Computed values

PET-OMat-S (machine-learned potential) gives HgNaI3 (C2/m) a volume per atom of 42.7 Å^3/atom.
PET-OMat-S (machine-learned potential) gives CrRbTe2 (R3m) a volume per atom of 31.4 Å^3/atom.
PET-OMAD-S (machine-learned potential) predicts that BaS (P63/mmc) has a volume per atom of 31.3 Å^3/atom. Measurements on BaS (Fm-3m) find a volume of 32.58 Å³/atom (diffraction).
PBEsol predicts that MnTiBaSb2O (Pmmm) has a volume per atom of 21.7 Å^3/atom.
LAK gives InLaSe2 (Pmn21) a volume per atom of 29.2 Å^3/atom.
rSCAN predicts that Zr2As2S (I4/mmm) has a volume per atom of 32.6 Å^3/atom.
SOGGA gives ScInAl2N4 (R-3m) (at 7.5 GPa) a volume per atom of 9.7 Å^3/atom.
SevenNet-0+D3(BJ) (machine-learned potential) predicts that NbGaO4 (C2/m) has a volume per atom of 12.8 Å^3/atom. In the lab, NbGaO4 (C2) shows a volume of 12.59 Å³/atom (diffraction).
r²SCAN predicts that IrBaF6 (R-3m) ((11-20)-plane biaxial strain: +1.5%) has a volume per atom of 14.9 Å^3/atom. Measurements on unstrained IrBaF6 (R-3) find a volume of 14.38 Å³/atom (293 K, diffraction).
r²SCAN predicts that Ag2BaS2 (P-3m1) has a volume per atom of 24.1 Å^3/atom. In experiments on it, the volume is 23.97 Å³/atom (diffraction).
MACE-MPA-0 (machine-learned potential) gives ZnCaOS (P63mc) (+1.5% [11-20] uniaxial strain) a volume per atom of 17.8 Å^3/atom.
PBEsol predicts that CdAu2SiS3Te (Cm) has a volume per atom of 22.8 Å^3/atom.
rev-vdW-DF2 gives WSTe (P-3m1) (+0.8% biaxial strain in the (0001) plane) a volume per atom of 21.9 Å^3/atom.
MACE-MPA-0 (machine-learned potential) gives HgAg2GeS2Se2 (C2) a volume per atom of 25.7 Å^3/atom.
mBEEF predicts that YNi2Al (P4/mmm) has a volume per atom of 15.1 Å^3/atom.
PBEsol predicts that AlTlBa2O5 (Imma) has a volume per atom of 15.8 Å^3/atom.